Calculated properties

Q: What does PET-OMat-S (machine-learned potential) give for Mo<sub>2</sub>Ga<sub>5</sub> (No. 127)?
A: The cell volume per atom is 16.3 Å3/atom.

Task: estimate the MACE-MPA-0+D3(BJ) (machine-learned potential) result for InGaAlAs<sub>3</sub> (No. 156).
Answer: cell volume per atom 24.6 Å3/atom

Task: estimate the PET-MAD-S 1.6 (machine-learned potential) result for ordered SnTe<sub>0.5</sub>Se<sub>0.5</sub> (No. 123).
Answer: cell volume per atom 30.1 Å3/atom

Q: What does GGA-PBE give for ScHf2ZrN (Cmcm)?
A: The cell volume per atom is 18.9 Å3/atom.

Task: estimate the GGA-PBE result for HfZr<sub>3</sub>C<sub>2</sub>N<sub>2</sub> (No. 5).
Answer: cell volume per atom 12.5 Å3/atom

Task: estimate the LDA result for ordered Sn<sub>0.875</sub>Si<sub>0.125</sub> (No. 121).
Answer: cell volume per atom 25.4 Å3/atom

Task: estimate the GGA-PBEsol result for Ta<sub>3</sub>Nb<sub>3</sub>S<sub>4</sub>O<sub>4</sub> (No. 6).
Answer: cell volume per atom 16.3 Å3/atom

Q: What does GGA-PBE give for CuPt-ordered GaP<sub>0.5</sub>As<sub>0.5</sub>?
A: The cell volume per atom is 22.2 Å3/atom.

Task: estimate the SevenNet-0 (machine-learned potential) result for CdHgS2 (R3m).
Answer: cell volume per atom 26.7 Å3/atom

Task: estimate the SevenNet-l3i5 (machine-learned potential) result for Y2TaNbO8 (C2).
Answer: cell volume per atom 12.7 Å3/atom

Q: What does rigid-ion Morse (force field) give for Zn<sub>2</sub>ZrTiO<sub>6</sub> (No. 12)?
A: The cell volume per atom is 12.4 Å3/atom.

Task: estimate the GGA-PBEsol result for NaCu<sub>3</sub>TiSe<sub>4</sub> (No. 215).
Answer: cell volume per atom 21.6 Å3/atom

Task: estimate the LDA result for GaB2N2As (Cm).
Answer: cell volume per atom 9.8 Å3/atom

As measured, Co (Fm-3m) has a volume of 11.13 Å³/atom (291 K, diffraction).
Q: What does RPBE give for face-centered cubic Co?
A: The cell volume per atom is 11.3 Å3/atom.

Q: What does PET-OMAD-S+D3(BJ) (machine-learned potential) give for BiSbSeTe2 (Pm)?
A: The cell volume per atom is 28.8 Å3/atom.

Task: estimate the PET-OMat-S (machine-learned potential) result for Ta<sub>8</sub>Si<sub>7</sub>C (No. 225).
Answer: cell volume per atom 16.5 Å3/atom

Experiment gives CsI (Pm-3m) a volume of 47.62 Å³/atom (diffraction).
Task: estimate the GGA-PBE result for rock-salt CsI.
Answer: cell volume per atom 58.9 Å3/atom

Task: estimate the PET-MAD-S 1.6 (machine-learned potential) result for Sc<sub>2</sub>AlRu<sub>3</sub> (No. 164).
Answer: cell volume per atom 15.3 Å3/atom

Task: estimate the SevenNet-0 (machine-learned potential) result for wolframite-type ScTaO<sub>4</sub>.
Answer: cell volume per atom 12.0 Å3/atom

Experimentally, ZrGeO4 (I41/a) has a volume of 10.41 Å³/atom (diffraction).
Q: What does GGA-PBEsol give for ZrGeO<sub>4</sub> (No. 88)?
A: The cell volume per atom is 10.4 Å3/atom.

Task: estimate the GGA-PBEsol result for PdAu<sub>3</sub> (No. 139).
Answer: cell volume per atom 16.3 Å3/atom

Task: estimate the GGA-PBE result for MgPb (No. 12).
Answer: cell volume per atom 26.7 Å3/atom

Measurements on BiVO4 (I41/amd) find a volume of 14.63 Å³/atom (diffraction).
Task: estimate the LDA+U result for tetragonal zircon BiVO4 (I41/amd).
Answer: cell volume per atom 14.2 Å3/atom

Q: What does r²SCAN give for Al<sub>3</sub>NPAs (No. 156)?
A: The cell volume per atom is 17.6 Å3/atom.